rutile nickel fluoride (P4₂/mnm) | r2SCAN+D4 (remark: in its own antiferromagnetic order) | net moment 0.00 μB per atom
Tl3TaS4 (I-43m) | BEEF-vdW | calculated least direct gap 2.62 eV [experiment: band gap = 2.6 eV]
NbSe3 (P21/m) | r2SCAN+rVV10 | bulk modulus 45 GPa
Cs2TeI6 (Fm-3m) | hybrid DFT (HSE06) | calculated band gap 2.08 eV [experiment: optical gap = 1.52 eV (optical)]
sodium trititanate (Na₂Ti₃O₇) (P2₁/m) | revPBE+D3 | highest phonon at Γ with LO-TO splitting 941 cm⁻¹
zinc-blende indium arsenide (F4̄3m) | HSE06+D3 | static permittivity 13.8 [experiment: static permittivity = 15.15 (4 K, infrared optical data)]
smithsonite (zinc carbonate) | optB88-vdW | isotropic shear modulus 53.7 GPa | isotropic Young's modulus 141 GPa | isotropic Poisson's ratio 0.313 | elastic constant C11 246 GPa | elastic constant C12 109 GPa | elastic constant C13 77.4 GPa
CoSb3 (Im-3) | DFT-PBE | energy of formation -0.17 eV per atom [experiment: formation enthalpy = -66 kJ/mol (298 K, thermochemical tables)]
wulfenite (lead molybdate) | DFT (LDA) | electronic permittivity 5.77
bismuth telluroiodide (BiTeI) (P3m1) | r2SCAN+rVV10 (remark: the highest of several in any direction) | LO phonon at Γ 156 cm⁻¹
Sn₃NaK₃Se₈ (P4/nbm) | MS2 | volume 31.0 Å³ per atom
Ag8GeS6 (Pna21) | r2SCAN+rVV10 | volume 19.6 Å³ per atom [experiment: volume = 19.99 Å³/atom (diffraction)]
rock-salt lead telluride | PBE+D3 | TO phonon at Γ 46.7 cm⁻¹ [experiment: zone-centre TO phonon = 32 cm⁻¹]
chalcopyrite CuGaSe2 (I-42d), on the r2SCAN structure | LC-ωPBE | calculated least direct gap 5.81 eV [experiment: band gap = 1.68 eV (bulk)]
C15 Zn₂Hf (Fd3̄m) | HSEsol | lattice constant a 7.275 Å [experiment: a = 7.32 Å (diffraction)]
Os2Si3 (Pbcn) | r2SCAN-L | energy of formation -0.34 eV per atom [experiment: formation enthalpy = -49.5 kcal/mol (298 K)]
molybdenum tribromide (MoBr₃) (Pmmn) | rev-vdW-DF2 | spin moment of Mo 1.50 μB
vanadium aluminum carbide MAX phase (P6₃/mmc) | vdW-DF3-opt2 | energy of formation -0.56 eV per atom [experiment: formation enthalpy = -188 kJ/mol, or -0.488 eV per atom (give or take 0.037, at 298 K, from a reaction's equilibrium temperature)]
K2NiF4-type ZrBa₂S₄ | MS2 | calculated least direct gap 1.04 eV
zircon-type thulium phosphate | HSE06+D3 (remark: the highest polar mode's) | TO phonon at Γ 1099 cm⁻¹
zinc telluride (ZnTe) (F4̄3m) | BLYP | TO phonon at Γ 152 cm⁻¹ [experiment: zone-centre TO phonon = 179 cm⁻¹ (zincblende, 298 K, Raman scattering)]
cubic silicon diphosphide | r2SCAN+D3 | energy of formation -0.19 eV per atom
beta-gallium nitride | PBE+D3 | volume 11.5 Å³ per atom [experiment: GaN (P63mc): volume = 11.52 Å³/atom (diffraction)]
monoclinic gallium(III) selenide | vdW-DF2 | volume 28.2 Å³ per atom [experiment: volume = 24.56 Å³/atom (diffraction)]